Computed values

formula & symmetry & case & functional & remark & result & experimental value \\
\hline
cadmium(II) telluride & - & (110) face, slab thickness = 20.6 Å & PBE0@PBE & - & ionization energy 6.03 eV & ionisation energy 5.78 eV ((110) face) \\
ordered Hg₀.₅Zn₀.₅S₀.₅Se₀.₅ & R3m & (11-20) face, slab thickness = 6.2 Å & LDA & - & ionization energy 5.70 eV & - \\
ordered Rb₀.₅Na₀.₅Cl₀.₅I₀.₅ & P4mm & (110) face, slab thickness = 12.9 Å & PBE & - & mean distance to the nearest neighbour 2.944 Å; distance between the film's outermost nuclei 9.859 Å; shortest distance between two atoms 2.635 Å & - \\
RuNi₂Si₆ & P-3m1 & - & PBEsol & - & lowest optical phonon at the zone centre (negative if imaginary) 77.97 cm⁻¹ & - \\
cotunnite-type plumbous fluoride & - & (010) face, slab thickness = 3.9 Å & PBE & doubtful: it includes the strain energy of another functional's geometry & surface energy 0.33 J/m2 & - \\
BaRu2P2 & I4/mmm & neutral Ru vacancy, 25-atom cell & PBE & - & density of states within about 0.4 eV of the Fermi level 0.425 states/eV per atom & - \\
TaWS₂Se₂ & P3m1 & As dopant on a S site (As_{S}) (next to 3 W), -2.4% equibiaxial strain parallel to (0001), As doping level 25% & PBE+D3(BJ) & doubtful & density of states within about 0.4 eV of the Fermi level 0.551 states/eV per atom & - \\
lithium osmate & R-3c & Re dopant on an Os site (Re_{Os}), substitution level 1/8 & PBE & doubtful & substitution energy -2.09 eV & - \\